Within PBE, rhombohedral Nb$_2$Ta$_2$TiN$_5$ (#160) (under 12 GPa) is found to have an atomic volume of 10 Å3/atom.

orthorhombic Co$_2$LiO$_4$ (#74) was studied in PBEsol (remark: not the ground state), where its atomic volume equals 9 Å3/atom.

Within PBE, monoclinic AlGaNSb (#6) is found to have an atomic volume of 19 Å3/atom.

Within SevenNet-l3i5 (machine-learned potential), Ta2Co (I4/mcm) (+1% biaxial strain in the (001) plane) is found to have an atomic volume of 16 Å3/atom. In experiments on unstrained Ta2Co (I4/mcm), the volume is 15.49 Å³/atom (diffraction).

Within PBE, rhombohedral ordered Sc$_{0.5}$In$_{0.5}$N (#166) is found to have an atomic volume of 12 Å3/atom.

orthorhombic ordered Hf$_{0.25}$Ti$_{0.75}$O$_2$ (#71) was studied in r2SCAN, where its atomic volume equals 11 Å3/atom.

Within MACE-MPA-0 (machine-learned potential), CuZn4O5 (Imm2) is found to have an atomic volume of 12 Å3/atom.

Within CHGNet 0.3.0 (machine-learned potential), tetragonal ordered Ba$_{0.5}$Ca$_{0.5}$SnO$_3$ (#123) is found to have an atomic volume of 14 Å3/atom.

PtS (P42/mmc) was studied in PBEsol, where its atomic volume equals 18 Å3/atom. When it is measured, the volume is 18.36 Å³/atom (diffraction).

Within PBE, Mn3CoCu2Al6 (P2/m) (at 4.5 GPa) is found to have an atomic volume of 12 Å3/atom.

Within LDA, orthorhombic SnZrSe$_4$ (#65) is found to have an atomic volume of 26 Å3/atom.

Within PBE, trigonal ordered In$_{0.5}$Ga$_{0.5}$As (#156) (biaxial ε$_∥$ = -1%, (10$\bar{1}$0) plane) is found to have an atomic volume of 26 Å3/atom.

Within PBEsol, 33R-silicon carbide (#160) is found to have an atomic volume of 10 Å3/atom. Measurements on SiC (P3m1) find a volume of 10.33 Å³/atom (diffraction).

AuCuSn2 (C2/m) (-3% uniaxial strain along [001]) was studied in PBE, where its atomic volume equals 21 Å3/atom.

Within GFN1-xTB (tight binding), monoclinic ordered Ge$_{0.9375}$Si$_{0.0625}$ (#6) (under 1 GPa) is found to have an atomic volume of 24 Å3/atom.

monoclinic LuSbPNF$_2$ (#6) (biaxial ε$_∥$ = +0.8%, (010) plane) was studied in PET-OMat-S (machine-learned potential), where its atomic volume equals 19 Å3/atom.